[LDA] CuAu-ordered CuInTe2 (space group P-4m2), P = 2 GPa: C44 = 28.43 GPa, isotropic Poisson ratio (VRH) = 0.351, polycrystalline P-wave velocity = 3.792 km s⁻¹, transverse sound velocity vt of the polycrystalline aggregate = 1.817 km s⁻¹, Debye temperature (elastic) = 199.7 K; vs lab value: CuInTe2 (I-42d): transverse speed of sound 1.85 km/s (at room temperature, by ultrasonic pulse-echo, on a polycrystal); CuInTe2 (I-42d) at ambient pressure: longitudinal speed of sound 3.516 km/s (polycrystal, 295 K, ultrasonic pulse-echo), Debye temperature 195 K (calorimetric, specific heat); CuInTe2 (I-42d) at ambient pressure: Poisson's ratio 0.313
[HSE06@PBE] B5AlN6 (space group R3), -1% strain applied along the [0001] axis: computed bandgap = 6.65 eV
[PBE] EuNi2Ge2 (space group I4/mmm), -1% strain applied along the [110] axis (remark: doubtful): density of states within about 0.2 eV of the Fermi energy = 1.318 states/eV per atom, degree of spin polarisation around EF = 45.44 %
[GW (G0W0 from PBE)] LuTaO4 (space group P-4m2), P = 9 GPa (remark: doubtful): computed minimum direct energy gap = 2.518 eV